DFT results

According to DFT (PBEsol), W<sub>3</sub>SeO<sub>12</sub> (space group P4, no. 75) has a density of 6.752 g/cm³, a mean distance to the nearest neighbour of 1.801 Å, a lattice constant a of 5.142 Å, a lattice constant c of 7.652 Å and a mean distance from the Se site to its 5 nearest neighbours of 1.773 Å.
At the DFT (PBE) level, RuH<sub>3</sub> (space group R-3c, no. 167) shows a density of 6.669 g/cm³, a mean distance to the nearest neighbour of 1.744 Å, a lattice constant a of 4.360 Å, a lattice constant c of 9.445 Å and a mean distance from the Ru site to its 6 nearest neighbours of 1.744 Å.
At the DFT (PBE) level, TiVO<sub>4</sub> (space group Imm2, no. 44) shows a density of 3.951 g/cm³, a mean distance to the nearest neighbour of 1.915 Å, a lattice constant a of 3.704 Å, a lattice constant b of 3.835 Å, a lattice constant c of 9.635 Å and a shortest distance from V to another atom of 1.893 Å.
According to DFT (PBE), Na<sub>3</sub>OI (space group Pm-3m, no. 221) (-1.2% biaxial strain in the (001) plane) has a density of 3.360 g/cm³, a mean distance to the nearest neighbour of 2.544 Å, a shortest distance from Na to its first shell of neighbours of 2.341 Å, a longest distance from Na to its first shell of neighbours of 2.389 Å and a strain normal to the (001) plane of 0.812 %.
At the DFT (PBE) level, ZrCoP (space group F-43m) shows a density of 6.502 g/cm³, a mean distance to the nearest neighbour of 2.467 Å, a lattice constant a of 5.698 Å and a mean distance from the P site to its 4 nearest neighbours of 2.467 Å.
At the DFT (PBEsol) level, MoRu (space group P4/mmm) shows a density of 11.40 g/cm³, a mean distance to the nearest neighbour of 2.719 Å, a lattice constant a of 2.744 Å, a lattice constant c of 3.810 Å and a mean distance from the Ru site to its 12 nearest neighbours of 2.727 Å.
According to DFT (PBEsol), Ba<sub>3</sub>Sc<sub>2</sub>O<sub>6</sub> (space group I4/mmm, no. 139) has a density of 5.503 g/cm³, a mean distance to the nearest neighbour of 2.198 Å, a lattice constant a of 4.122 Å, a lattice constant c of 21.23 Å and a mean distance from the Sc site to its 5 nearest neighbours of 2.064 Å.
At the DFT (PBE) level, Cd<sub>2</sub>HgS<sub>2</sub>Se (space group Imm2, no. 44) shows a density of 5.700 g/cm³, a mean distance to the nearest neighbour of 2.599 Å, a lattice constant a of 4.277 Å, a lattice constant b of 4.280 Å, a lattice constant c of 18.09 Å and a mean distance from the Hg site to its 4 nearest neighbours of 2.649 Å.
At the r2SCAN meta-GGA level, Hg<sub>3</sub>SeTe<sub>2</sub> (space group C222, no. 21) shows a density of 7.720 g/cm³, a mean distance to the nearest neighbour of 2.754 Å, a lattice constant a of 6.456 Å, a lattice constant b of 19.33 Å and a lattice constant c of 6.453 Å.
According to r2SCAN meta-GGA, CoCuAl<sub>5</sub> (space group Cm, no. 8) has a density of 4.324 g/cm³, a mean distance to the nearest neighbour of 2.508 Å, a lattice constant a of 11.94 Å, a lattice constant b of 2.696 Å, a lattice constant c of 6.336 Å and a β of the conventional cell of 104.3 °.
Experiment gives NdPtSn (P-62m) a = 7.535, c = 4.106 Å (Guinier X-ray powder diffraction). According to DFT (PBE), NdPtSn (space group P-62m, no. 189) has a density of 10.90 g/cm³, a mean distance to the nearest neighbour of 2.938 Å, a lattice constant a of 7.629 Å, a lattice constant c of 4.153 Å and a mean distance from the Nd site to its 11 nearest neighbours of 3.263 Å.
At the DFT (PBEsol) level, CeCo2Ga2 (space group I4/mmm, no. 139) shows a density of 8.329 g/cm³, a mean distance to the nearest neighbour of 2.488 Å, a lattice constant a of 4.044 Å, a lattice constant c of 9.688 Å and a mean distance from the Co site to its 4 nearest neighbours of 2.328 Å.
At the DFT (PBEsol) level, Pb3HfSn2O9 (space group P4/mmm) shows a density of 9.585 g/cm³, a mean distance to the nearest neighbour of 2.206 Å, a lattice constant a of 4.095 Å, a lattice constant c of 12.21 Å and a mean distance from the Pb site to its 12 nearest neighbours of 2.889 Å.
According to PBE+D3(BJ), AlB3As4 (space group Imm2) has a density of 3.929 g/cm³, a mean distance to the nearest neighbour of 2.013 Å, a lattice constant a of 3.520 Å, a lattice constant b of 13.76 Å, a lattice constant c of 6.269 Å and a mean distance from the As site to its first shell of neighbours of 2.017 Å.
According to DFT (PBEsol), NbSiC<sub>2</sub> (space group P6<sub>3</sub>mc, no. 186) has a density of 4.957 g/cm³, a mean distance to the nearest neighbour of 1.954 Å, a lattice constant a of 3.184 Å, a lattice constant c of 11.06 Å and a mean distance from the Nb site to its 4 nearest neighbours of 2.071 Å.
At the DFT (PBE) level, LiYHfZrO<sub>6</sub> (space group I-4, no. 82) shows a density of 5.902 g/cm³, a mean distance to the nearest neighbour of 2.153 Å, a lattice constant a of 5.600 Å, a lattice constant c of 8.283 Å and a mean distance from the Y site to its 4 nearest neighbours of 2.300 Å.
At the DFT (PBEsol) level, Cs<sub>2</sub>InYBr<sub>6</sub> (space group Fm-3m, no. 225) shows a density of 3.948 g/cm³, a mean distance to the nearest neighbour of 3.066 Å, a lattice constant a of 11.69 Å and a mean distance from the In site to its 6 nearest neighbours of 3.086 Å.
Experiment gives Ba2TiO4 (P21/c) a density of 5.3 g/cm³ (pycnometric). According to DFT (PBE), dibarium titanate (space group I4/mmm, no. 139) has a density of 5.807 g/cm³, a mean distance to the nearest neighbour of 2.234 Å, a lattice constant a of 4.049 Å, a lattice constant c of 13.48 Å and a mean distance from the Ti site to its 6 nearest neighbours of 2.014 Å.
Experimentally, TaN (P63/mmc) has a = 3.048, c = 4.918 Å (diffraction). Experimentally, TaN (phase not stated) has a density of 13.7 g/cm³. At the DFT (PBE) level, tantalum mononitride (space group P6<sub>3</sub>/mmc, no. 194) shows a density of 15.08 g/cm³, a mean distance to the nearest neighbour of 2.217 Å, a lattice constant a of 2.968 Å, a lattice constant c of 5.631 Å and a mean distance from the Ta site to its 6 nearest neighbours of 2.217 Å.
According to r2SCAN meta-GGA, Hf<sub>3</sub>NbO<sub>8</sub> (space group Cmmm, no. 65) has a density of 9.921 g/cm³, a mean distance to the nearest neighbour of 2.169 Å, a lattice constant a of 7.114 Å, a lattice constant b of 10.03 Å, a lattice constant c of 3.548 Å and a mean distance from the Nb site to its 8 nearest neighbours of 2.166 Å.
At the DFT (PBEsol) level, Na<sub>2</sub>CuBr<sub>3</sub> (space group P-3m1, no. 164) shows a density of 4.197 g/cm³, a mean distance to the nearest neighbour of 2.806 Å, a lattice constant a of 4.013 Å, a lattice constant c of 9.909 Å and a mean distance from the Na site to its 6 nearest neighbours of 2.928 Å.
At the PBE+D3(BJ) level, WNbS<sub>3</sub>Se (space group Cm, no. 8) shows a density of 6.817 g/cm³, a mean distance to the nearest neighbour of 2.438 Å, a lattice constant a of 23.91 Å, a lattice constant b of 3.264 Å, a lattice constant c of 5.660 Å and a β of the conventional cell of 94.60 °.
At the DFT (PBEsol) level, MgZn5S6 (space group R3) shows a density of 3.799 g/cm³, a mean distance to the nearest neighbour of 2.330 Å, a lattice constant a of 6.623 Å, a lattice constant c of 18.76 Å and a mean distance from the S site to its 4 nearest neighbours of 2.344 Å.
At the DFT (PBE) level, SnSiO<sub>4</sub> (space group F-43m, no. 216) shows a density of 2.559 g/cm³, a mean distance to the nearest neighbour of 1.671 Å, a lattice constant a of 8.179 Å and a mean distance from the Sn site to its 4 nearest neighbours of 1.920 Å.